TbCrSe3 (Pnma) was studied in hybrid DFT (HSE06) (remark: 4f levels left out), where its calculated band gap E_g equals 0.76 eV.
Mg6Ge2Si (Immm) was studied in DD-r2SCANH with spin-orbit coupling, where its calculated band gap E_g equals 0.63 eV.
Na₃BeH₅ (I4/mcm) was studied in r2SCAN+rVV10, where its calculated band gap E_g equals 4.40 eV.
GdV₂O₄ (I4₁/amd) was studied in hybrid DFT (HSE06), where its calculated band gap E_g equals 1.12 eV.
In experiments on CuGaSe2 (I-42d), the band gap is 1.7 eV (experimental value quoted from Samanta). Within hybrid DFT (HSE06), chalcopyrite CuGaSe2 (I-42d) is found to have a calculated band gap E_g of 1.35 eV.
Within DFT (r2SCAN), TiVW₂ (Fm-3m) is found to have a calculated band gap E_g of 0.00 eV.
CaIn₂Cl₄ (Pbam) was studied in DFT (r2SCAN), where its calculated band gap E_g equals 2.58 eV.
Within hybrid DFT (HSE06), NiSnSb₂ (Immm) is found to have a calculated band gap E_g of 0.00 eV.